Simulation summary

According to PBE0, rhombohedral cesium hexafluorobismuthate (R-3, no. 148) has a theoretical min. direct gap of 5.724 eV.
When YTaO4 (C2/c) is measured, the band gap is 5.0 eV (transmittance). At the HSE06@PBE level, M-yttrium tantalate (C2/c, no. 15) shows a theoretical min. direct gap of 6.044 eV.